Computed values

Ba2SmInSe5 in No. 36 / B3LYP / volume 32.7 Å3/atom [expt.: volume = 29.67 Å³/atom (153 K, diffraction)]
NaInO2 in No. 166 / MS2 / volume 12.3 Å3/atom
CdCl2-type NiCl2 / LAK / volume 20.9 Å3/atom [expt.: volume = 20.31 Å³/atom (diffraction)]
RbCu2VS4 in No. 40 / r²SCAN / volume 22.9 Å3/atom [expt.: volume = 22.71 Å³/atom (293 K, diffraction)]
A15 Ti3Au / vdW-DF2 / volume 17.6 Å3/atom [expt.: volume = 16.54 Å³/atom (diffraction)]
Magnéli phase V4O7 / revPBE / volume 10.4 Å3/atom [expt.: volume = 10.04 Å³/atom (diffraction)]
ilmenite NiTiO3 in No. 148 / vdW-DF-cx / volume 9.9 Å3/atom [expt.: volume = 10.08 Å³/atom (diffraction)]
cervantite (SbO2) / SCAN / volume 13.0 Å3/atom [expt.: volume = 12.83 Å³/atom (diffraction)]